Task: estimate the PBE result for orthorhombic ordered Hf0.75Zr0.25O2 in Pmm2, no. 25.
Answer: conduction-band effective mass 0.86 m_0

Task: estimate the PBE result for cubic InS in Fm-3m, no. 225 (in the unit cell of InSe).
Answer: average DOS within approximately ±0.2 eV of the Fermi level 0.576 states/eV per atom, Fermi velocity averaged over the Fermi surface 6.705 10⁵ m/s, stiffness matrix element C11 17.18 GPa, stiffness matrix element C12 37.40 GPa and stiffness matrix element C44 19.40 GPa

Q: What does GLLB-SC give for trigonal ordered W0.5Mo0.5SSe in P3m1, no. 156 (at 0.5 gigapascals)?
A: The conduction-band effective mass is 0.56 m_0.

Task: estimate the r2SCAN result for α-GeTe (at 6 gigapascals).
Answer: unit cell dimension a 4.079 Å, lattice parameter c 10.22 Å, volumetric mass density 6.771 g/cm³, average nearest-neighbor distance 2.780 Å, shortest Ge–neighbor distance in the first coordination shell 2.780 Å and maximum distance from Ge to its first-shell neighbors 3.046 Å
Experimentally, GeTe (R3m) at ambient pressure has a = 4.163 Å (powder X-ray diffraction) and a density of 6.2 g/cm³ (approximate).

Task: estimate the PW91 result for orthorhombic CsPbCl3 in Pnma, no. 62 (in the unit cell of CsPbBr3).
Answer: calculated minimum direct band gap 3.396 eV

Task: estimate the PBE result for monoclinic MnFe2Ni3 in P2/m, no. 10 (biaxially strained by +2% in the (001) plane).
Answer: average DOS within approximately ±0.2 eV of the Fermi level 0.702 states/eV per atom, degree of spin polarisation around EF -38.91 %, largest atomic spin magnetic moment 3.329 μB, strain energy 9.537 meV/atom and average in-plane normal stress (+ tensile, − compressive) 6.319 GPa

Q: What does PBE+D3(BJ) give for rhombohedral ScSbSe3 in R3m, no. 160?
A: The mean atomic volume is 24.7 A^3/atom.

Q: What does PBEsol give for hexagonal PtSn?
A: The average DOS within approximately ±0.2 eV of the Fermi level is 0.368 states/eV per atom and the Fermi velocity averaged over the Fermi surface is 9.971 10⁵ m/s.